chalcopyrite AgInTe₂ | PBE+D3 | volume: 34.0 Å³/atom; vs expt.: volume 33.02 Å³/atom (diffraction)
hafnium molybdenum cobalt silicide (HfMoCo₂Si₂) [Pmc2₁], +1.5% biaxial strain in the (001) plane | DFT (PBE) | volume: 13.7 Å³/atom
titanium vanadium oxide (TiVO₄) [Pnc2], -2% uniaxial strain along [001] | DFT (r2SCAN) (remark: doubtful: the run may have ended in a false, metastable or unconverged electronic or spin state) | volume: 9.9 Å³/atom
Pb2BiPO6 [P4/mmm] | DFT (PBEsol) | volume: 14.0 Å³/atom
Al₃Ga₃N₄As₂ [P3m1], +2.4% biaxial strain in the (0001) plane | DFT (PBEsol) | volume: 14.6 Å³/atom
Eu-Ga compound Eu₃Ga [Fm3̄m] | DFT (PBEsol) | volume: 27.2 Å³/atom
TiIr2NbO8 [Cmmm], at 12 GPa | DFT (r2SCAN) | volume: 10.6 Å³/atom
barium titanium lead oxide (Ba₂TiPbO₆) [Amm2], -1.5% biaxial strain in the (001) plane | LDA+U | volume: 13.7 Å³/atom
Lu-Zn compound Lu₂Zn₁₇ [R3̄m], +1.6% biaxial strain in the (0001) plane | DFT (r2SCAN) | volume: 15.5 Å³/atom; vs expt.: unstrained Lu2Zn17 (R-3m): volume 15.85 Å³/atom (diffraction)
sodium oxide (Na₂O) [Fm3̄m], +0.8% biaxial strain in the (110) plane | PET-OMat-S (machine-learned potential) | volume: 14.7 Å³/atom; vs expt.: unstrained Na2O (Fm-3m): volume 14.25 Å³/atom (diffraction)
rock-salt YSb [Fm3̄m], at 1.5 GPa | DFT (PBE) | volume: 29.1 Å³/atom; vs expt.: YSb (Fm-3m) at ambient pressure: volume 29.28 Å³/atom (diffraction)
NbWMo5 [Fmm2], -1.6% uniaxial strain along [001] | DFT (PBEsol) | volume: 15.5 Å³/atom
magnesium osmium hydride (Mg₂OsH₆) [Fm3̄m], +1% biaxial strain in the (111) plane | SevenNet-0 (machine-learned potential) | volume: 8.4 Å³/atom
KLiTaNbO₆ [R3] | DFT (PBEsol) | volume: 12.3 Å³/atom
barium calcium rhenium sulfide (Ba₂CaReS₆) [I4/m], -3% uniaxial strain along [001] | DFT (PBEsol) | volume: 23.7 Å³/atom
cubic CsCdCl₃ [Pm3̄m] | PBE+D3 | volume: 29.8 Å³/atom; vs expt.: volume 28.12 Å³/atom (diffraction)